Calculated properties

When KPb2Cl5 (potassium lead chloride) (space group P2_1/c) is calculated with r²SCAN0 (remark: it relaxed far from the starting structure), the elastic constant C33 is 40.7 GPa, the elastic constant C44 is 12.7 GPa and the elastic constant C66 is 15.1 GPa.
When zinc-blende gallium phosphide is calculated with vdW-DF3-opt2, the elastic constant C33 is 127 GPa, the elastic constant C44 is 65.1 GPa and the elastic constant C66 is 65.1 GPa. Measurements on it find a C44 of 70.47 GPa (zincblende, single crystal, 300 K, n-type, 1-8e16 cm-3).
We ran r²SCAN+D4 on Na (space group Im-3m) and found that its elastic constant C33 is 8.8 GPa, its elastic constant C44 is 6.4 GPa and its elastic constant C66 is 6.4 GPa. Experiment gives it a C44 of 4.2 GPa (bcc).
We ran rVV10 on alpha-titanium aluminum carbide 312 and found that its elastic constant C33 is 292 GPa, its elastic constant C44 is 119 GPa and its elastic constant C66 is 136 GPa.
We ran r²SCANh on nickelphosphide (trinickel phosphide) and found that its elastic constant C33 is 304 GPa, its elastic constant C44 is 73.0 GPa and its elastic constant C66 is 84.4 GPa.
We ran rVV10 on Re2C (space group P6_3/mmc) and found that its elastic constant C33 is 893 GPa, its elastic constant C44 is 236 GPa and its elastic constant C66 is 242 GPa.
We ran r²SCAN+D3 on Y3Ga5O12 (space group Ia-3d) and found that its elastic constant C33 is 294 GPa, its elastic constant C44 is 94.6 GPa and its elastic constant C66 is 94.6 GPa. Experiment gives it a C44 of 95.52 GPa (garnet, single crystal).
When rock-salt titanium carbide (space group Fm-3m) is calculated with revPBE+D3, the elastic constant C33 is 591 GPa, the elastic constant C44 is 177 GPa and the elastic constant C66 is 177 GPa. When it is measured, the C44 is 175 GPa.